DFT results

Experimentally, Mn3B4 (Immm) has a volume of 8.24 Å³/atom (diffraction). With BEEF-vdW, we obtain for Mn3B4 in Immm a mean atomic volume of 8.0 Å³ per atom. As measured, HfO2 (P21/c) has a volume of 11.53 Å³/atom (diffraction). Calculations on monoclinic HfO2 with PET-OMat (a learned potential that was trained on PBE), at its own relaxed structure and not DFT's yield a mean atomic volume of 11.7 Å³ per atom. Calculations on B20 RuGe with rev-vdW-DF2 yield a mean atomic volume of 14.4 Å³ per atom. Experiment gives Ni2MnIn (Fm-3m) a volume of 14.01 Å³/atom (diffraction). With DFT-LDA, we obtain for Heusler Ni2MnIn a mean atomic volume of 12.7 Å³ per atom. Experimentally, AgAlTe2 (I-42d) has a volume of 29.31 Å³/atom (diffraction). With vdW-DF3-opt2, we obtain for chalcopyrite AgAlTe2 a mean atomic volume of 30.6 Å³ per atom. Experimentally, K2AgVS4 (Fddd) has a volume of 26.18 Å³/atom (diffraction). Calculations on K2AgVS4 in Fddd with RPBE yield a mean atomic volume of 30.1 Å³ per atom. Experiment gives CuTe (Pmmn) a volume of 21.37 Å³/atom (diffraction). Calculations on vulcanite CuTe in Pmmn with r2SCAN0 yield a mean atomic volume of 23.5 Å³ per atom. Experimentally, K2Si2O5 (Cc) has a volume of 15.15 Å³/atom (150 K, diffraction). With PET-MAD (a learned potential that was trained on r2SCAN), at its own relaxed structure and not DFT's, we obtain for K2Si2O5 in Cc a mean atomic volume of 15.3 Å³ per atom.